First-principles data

Na₂Cu₅Ge₄O₁₄ [No. 2] by r2SCAN+U → average volume per atom 12.8 Å³/atom
Zr₄GeSb₇ [No. 6] by r²SCAN → average volume per atom 23.5 Å³/atom
BeHCl [No. 36] by HSE06+D3 → average volume per atom 13.9 Å³/atom
LiLa₃Ir₈ [No. 160] by r²SCAN → average volume per atom 18.4 Å³/atom
Ti₃IrO [No. 63] by vdW-DF-cx → average volume per atom 13.2 Å³/atom
V₄Si₂C [No. 55] by r²SCAN → average volume per atom 12.2 Å³/atom
CsCl-type YbPd by r²SCAN → average volume per atom 20.8 Å³/atom; vs measured: volume 20.35 Å³/atom (diffraction)
BaNiO₂ [No. 63] by r2SCAN+U → average volume per atom 15.7 Å³/atom; vs measured: volume 15.66 Å³/atom (diffraction)
Al₂SiS [No. 122] by HSE06 → average volume per atom 21.6 Å³/atom
Sr₂CuMnO₃S [No. 129] by r²SCAN → average volume per atom 14.7 Å³/atom; vs measured: volume 14.63 Å³/atom (diffraction)
Hf₂SnN MAX phase [No. 194] by r²SCAN → average volume per atom 16.6 Å³/atom
Ba4Lu6O13 [Iba2] by r²SCAN → average volume per atom 16.6 Å³/atom
Ta₃VRu₂ [No. 65] by r²SCAN → average volume per atom 15.6 Å³/atom
Sm4N2S3 [C2/m] by r²SCAN → average volume per atom 22.8 Å³/atom; vs measured: volume 22.37 Å³/atom (diffraction)
2H-YCuO₂ by r2SCANh → average volume per atom 15.2 Å³/atom
Ta2Ga3Al3 [P-4m2] by r²SCAN → average volume per atom 15.6 Å³/atom